Formula, Symmetry, Case, Functional, Atomic volume [Å³ per atom], measured
orthorhombic Nb1 S8 V1 W2, #25, "(010) biaxial strain, ε = +1.6%", PBE+D3(BJ), 18.0, -
monoclinic C1 N3 Ti4, #12, under uniaxial strain of -0.8% in the [100] direction, GFN1-xTB (tight binding), 9.3, -
WC-type niobium nitride, #187, -, rSCAN, 11.0, volume = 10.44 Å³/atom (diffraction)
hcp Cu, P63/mmc, -, vdW-DF, 12.7, Cu (Fm-3m): volume = 11.81 Å³/atom (diffraction)
monoclinic Mo3 Re1 S5 Se3, #8, "(100) biaxial strain, ε = -1.2%", PBE+D3(BJ), 17.7, -
rutile zinc fluoride, #136, -, DFT-PBE, 12.2, "volume = 11.56 Å³/atom (293 K, diffraction)"
zinc-blende gallium nitride, #216, "(001) biaxial strain, ε = +2.4%", GFN1-xTB (tight binding), 13.2, unstrained GaN (P63mc): volume = 11.52 Å³/atom (diffraction)
BAs, P-6m2, -, GFN1-xTB (tight binding), 17.3, BAs (F-43m): volume = 13.63 Å³/atom (diffraction)
rock-salt TiN, Fm-3m, -0.75% uniaxial strain along [111], GFN1-xTB (tight binding), 9.2, unstrained TiN (Fm-3m): volume = 9.51 Å³/atom (diffraction)
rhombohedral ordered MgSn₀.₅Ge₀.₅O₃, #146, -, SevenNet-0 (machine-learned potential), 10.9, -
cubic platinum hydride, #225, -, DFT-PBEsol, 8.9, -
cubic ordered Cd₀.₅Zn₀.₅Ga₂O₄, #216, under uniaxial strain of +2.4% in the [110] direction, DFT-PBEsol, 11.1, -
monoclinic Ga2 In4 P3 Sb3, #8, "(001) biaxial strain, ε = -1.6%", LAK, 28.9, -
trigonal Mo2 W1, #164, -, DFT (r2SCAN), 15.8, -
tetragonal Al1 Cd1 Zn1, #99, under uniaxial strain of -1% in the [110] direction, DFT (LDA), 17.1, -
orthorhombic aluminum oxychloride, #59, under uniaxial strain of -1% in the [100] direction, PBE+D3(BJ), 14.9, unstrained AlOCl (Pmmn): volume = 16.71 Å³/atom (diffraction)
rhombohedral Co1 Ni1 Si4, #166, -, PET-OMat-S (machine-learned potential), 13.0, -
orthorhombic ordered Hf₀.₂₅Zr₀.₂₅Ti₀.₅S₂, #35, -, GFN1-xTB (tight binding), 20.3, -
hcp indium, -, -, RPBE, 29.1, In (I4/mmm): volume = 25.49 Å³/atom (diffraction)
orthorhombic Si4 Ti2 V1 W1, #47, -, DFT-PBEsol, 13.8, -
zinc-blende boron nitride, -, -, PBEsol+D3(BJ), 5.8, volume = 5.91 Å³/atom (diffraction)
tetragonal tungsten, #139, -, DFT (r2SCAN), 16.1, "W (Im-3m): volume = 15.85 Å³/atom (298 K, diffraction)"
tetragonal Ba4 K1 O1 Sb3, #140, "(010) biaxial strain, ε = -2.25%", DFT (r2SCAN), 35.7, -
orthorhombic ordered W₀.₅Mo₀.₅Te₂, #51, under uniaxial strain of -0.5% in the [001] direction, rVV10, 26.5, -
PtPdGeSi, Pmc21, +1.6% uniaxial strain along [001], DFT-PBEsol, 15.4, -
trigonal ordered In₀.₅Ga₀.₅N, #156, under uniaxial strain of -0.5% in the [112̄0] direction, MACE-MPA-0 (machine-learned potential), 13.8, -
GeSi3O8, C2, at 16 GPa, SevenNet-l3i5 (machine-learned potential), 10.5, -
rhombohedral C2 Ca1 K2 O6, #166, "(101̄0) biaxial strain, ε = -2%", MACE-MPA-0 (machine-learned potential), 14.2, unstrained C2 Ca1 K2 O6 (R-3m): volume = 13.83 Å³/atom (diffraction)
tetragonal O5 Ti1 W1, #107, -, MACE-MPA-0 (machine-learned potential), 18.0, -
tetragonal ordered CuIn₀.₅Ga₀.₅Se₂, #82, -, DFT-PBEsol, 22.7, -
trigonal Hf1 N3 Ti2, #164, "(112̄0) biaxial strain, ε = -0.8%", MACE-MPA-0 (machine-learned potential), 10.2, -
orthorhombic ordered GaP₀.₂₅As₀.₇₅, #38, under uniaxial strain of +2.4% in the [100] direction, DFT-PBE, 23.3, -